Within G0W0 from r2SCAN, alpha-PbO2-type MgH2 is found to have a minimum direct G0W0 band gap (r2SCAN starting point) of 6.34 eV and an offset of the smallest direct gap above the band gap in G0W0 starting from r2SCAN of 0.10 eV. Within G0W0 from r2SCAN, Cs4BeSb2 in R-3m is found to have a minimum direct G0W0 band gap (r2SCAN starting point) of 2.40 eV and an offset of the smallest direct gap above the band gap in G0W0 starting from r2SCAN of 0.18 eV. HfSnS3 in Pnma (start: r²SCAN) was studied in G0W0 from r2SCAN, where its minimum direct G0W0 band gap (r2SCAN starting point) equals 2.22 eV and its offset of the smallest direct gap above the band gap in G0W0 starting from r2SCAN equals 0.00 eV. Within G0W0 from r2SCAN, Mg2Al2Se5 in P-3m1 is found to have a minimum direct G0W0 band gap (r2SCAN starting point) of 2.80 eV and an offset of the smallest direct gap above the band gap in G0W0 starting from r2SCAN of 0.00 eV. Within G0W0 from r2SCAN, Li2SnSiS4 in I-42m (start: r²SCAN) is found to have a minimum direct G0W0 band gap (r2SCAN starting point) of 2.92 eV and an offset of the smallest direct gap above the band gap in G0W0 starting from r2SCAN of 0.03 eV. Within G0W0 from r2SCAN, half-Heusler LiMgP in F-43m (start: r²SCAN) is found to have a minimum direct G0W0 band gap (r2SCAN starting point) of 3.79 eV and an offset of the smallest direct gap above the band gap in G0W0 starting from r2SCAN of 1.05 eV. kyawthuite (BiSbO4) in C2/c (start: r²SCAN) was studied in G0W0 from r2SCAN, where its minimum direct G0W0 band gap (r2SCAN starting point) equals 4.55 eV and its offset of the smallest direct gap above the band gap in G0W0 starting from r2SCAN equals 0.11 eV. orthorhombic K2VO2N in No. 64 (start: r²SCAN) was studied in G0W0 from r2SCAN, where its minimum direct G0W0 band gap (r2SCAN starting point) equals 3.40 eV and its offset of the smallest direct gap above the band gap in G0W0 starting from r2SCAN equals 0.00 eV. tetragonal NaAlSe2 in No. 122 was studied in G0W0 from r2SCAN, where its minimum direct G0W0 band gap (r2SCAN starting point) equals 4.56 eV and its offset of the smallest direct gap above the band gap in G0W0 starting from r2SCAN equals 0.00 eV. monoclinic HgPtS2 in No. 12 (start: r²SCAN) was studied in G0W0 from r2SCAN, where its minimum direct G0W0 band gap (r2SCAN starting point) equals 1.82 eV and its offset of the smallest direct gap above the band gap in G0W0 starting from r2SCAN equals 0.19 eV. Within G0W0 from r2SCAN, tetragonal TlF in No. 129 (start: r²SCAN) is found to have a minimum direct G0W0 band gap (r2SCAN starting point) of 4.72 eV and an offset of the smallest direct gap above the band gap in G0W0 starting from r2SCAN of 0.15 eV. trigonal Sc3SbO6 in No. 147 was studied in G0W0 from r2SCAN, where its minimum direct G0W0 band gap (r2SCAN starting point) equals 5.66 eV and its offset of the smallest direct gap above the band gap in G0W0 starting from r2SCAN equals 0.46 eV. Within G0W0 from r2SCAN, tetragonal La2MgO4 in No. 139 is found to have a minimum direct G0W0 band gap (r2SCAN starting point) of 4.53 eV and an offset of the smallest direct gap above the band gap in G0W0 starting from r2SCAN of 0.18 eV. Within G0W0 from r2SCAN, double perovskite Sr2ScTaO6 in No. 14 is found to have a minimum direct G0W0 band gap (r2SCAN starting point) of 5.82 eV and an offset of the smallest direct gap above the band gap in G0W0 starting from r2SCAN of 0.03 eV. Within G0W0 from r2SCAN, orthorhombic Li3AgS2 in No. 72 (start: r²SCAN) is found to have a minimum direct G0W0 band gap (r2SCAN starting point) of 3.59 eV and an offset of the smallest direct gap above the band gap in G0W0 starting from r2SCAN of 0.00 eV. Within G0W0 from r2SCAN, trigonal ordered Ba0.5Ca0.5Be2As2 in No. 164 is found to have a minimum direct G0W0 band gap (r2SCAN starting point) of 1.39 eV and an offset of the smallest direct gap above the band gap in G0W0 starting from r2SCAN of 0.60 eV. Within G0W0 from r2SCAN, CdGeN2 in I-42d is found to have a minimum direct G0W0 band gap (r2SCAN starting point) of 2.09 eV and an offset of the smallest direct gap above the band gap in G0W0 starting from r2SCAN of 0.00 eV. Within G0W0 from r2SCAN, orthorhombic BiScO4 in No. 65 (start: r²SCAN) is found to have a minimum direct G0W0 band gap (r2SCAN starting point) of 1.92 eV and an offset of the smallest direct gap above the band gap in G0W0 starting from r2SCAN of 0.00 eV. KAlTiO4 in Pnn2 (start: r²SCAN) was studied in G0W0 from r2SCAN, where its minimum direct G0W0 band gap (r2SCAN starting point) equals 7.75 eV and its offset of the smallest direct gap above the band gap in G0W0 starting from r2SCAN equals 0.07 eV. Within G0W0 from r2SCAN, tetragonal MgIn2Te4 in No. 121 (start: r²SCAN) is found to have a minimum direct G0W0 band gap (r2SCAN starting point) of 1.85 eV and an offset of the smallest direct gap above the band gap in G0W0 starting from r2SCAN of 0.00 eV. orthorhombic AlPS4 in No. 16 (start: r²SCAN) was studied in G0W0 from r2SCAN, where its minimum direct G0W0 band gap (r2SCAN starting point) equals 4.78 eV and its offset of the smallest direct gap above the band gap in G0W0 starting from r2SCAN equals 0.18 eV. Within G0W0 from r2SCAN, monoclinic RbSeO2F in No. 8 is found to have a minimum direct G0W0 band gap (r2SCAN starting point) of 5.61 eV and an offset of the smallest direct gap above the band gap in G0W0 starting from r2SCAN of 0.00 eV. Within G0W0 from r2SCAN, tetragonal LiIn3P2S2 in No. 115 (start: r²SCAN) is found to have a minimum direct G0W0 band gap (r2SCAN starting point) of 2.10 eV and an offset of the smallest direct gap above the band gap in G0W0 starting from r2SCAN of 0.00 eV. Within G0W0 from r2SCAN, rhombohedral AuScO2 in No. 166 is found to have a minimum direct G0W0 band gap (r2SCAN starting point) of 3.38 eV and an offset of the smallest direct gap above the band gap in G0W0 starting from r2SCAN of 0.02 eV. rhombohedral Ba3Pb5S8 in No. 160 (start: r²SCAN) was studied in G0W0 from r2SCAN, where its minimum direct G0W0 band gap (r2SCAN starting point) equals 2.27 eV and its offset of the smallest direct gap above the band gap in G0W0 starting from r2SCAN equals 0.00 eV. Within G0W0 from r2SCAN, tetragonal NaMgAs in No. 129 (start: r²SCAN) is found to have a minimum direct G0W0 band gap (r2SCAN starting point) of 2.36 eV and an offset of the smallest direct gap above the band gap in G0W0 starting from r2SCAN of 0.00 eV. Within G0W0 from r2SCAN, monoclinic Ca3Mg2P8 in No. 12 is found to have a minimum direct G0W0 band gap (r2SCAN starting point) of 1.89 eV and an offset of the smallest direct gap above the band gap in G0W0 starting from r2SCAN of 0.03 eV. Within G0W0 from r2SCAN, rhombohedral Sr3Ge2O3Te3 in No. 160 (start: r²SCAN) is found to have a minimum direct G0W0 band gap (r2SCAN starting point) of 2.43 eV and an offset of the smallest direct gap above the band gap in G0W0 starting from r2SCAN of 0.00 eV. Within G0W0 from r2SCAN, tetragonal ordered Mg0.5Zn0.5Cl2 in No. 82 (start: r²SCAN) is found to have a minimum direct G0W0 band gap (r2SCAN starting point) of 7.70 eV and an offset of the smallest direct gap above the band gap in G0W0 starting from r2SCAN of 0.00 eV. Within G0W0 from r2SCAN, monoclinic LiNbOF4 in No. 5 is found to have a minimum direct G0W0 band gap (r2SCAN starting point) of 7.96 eV and an offset of the smallest direct gap above the band gap in G0W0 starting from r2SCAN of 0.02 eV. tetragonal Sr2GaNbO6 in No. 87 was studied in G0W0 from r2SCAN, where its minimum direct G0W0 band gap (r2SCAN starting point) equals 5.46 eV and its offset of the smallest direct gap above the band gap in G0W0 starting from r2SCAN equals 0.00 eV. Experiment gives it a band gap of 3.8 eV (powder, diffuse reflectance). monoclinic ordered SrHf0.5Zr0.5O3 in No. 14 was studied in G0W0 from r2SCAN, where its minimum direct G0W0 band gap (r2SCAN starting point) equals 6.23 eV and its offset of the smallest direct gap above the band gap in G0W0 starting from r2SCAN equals 0.03 eV.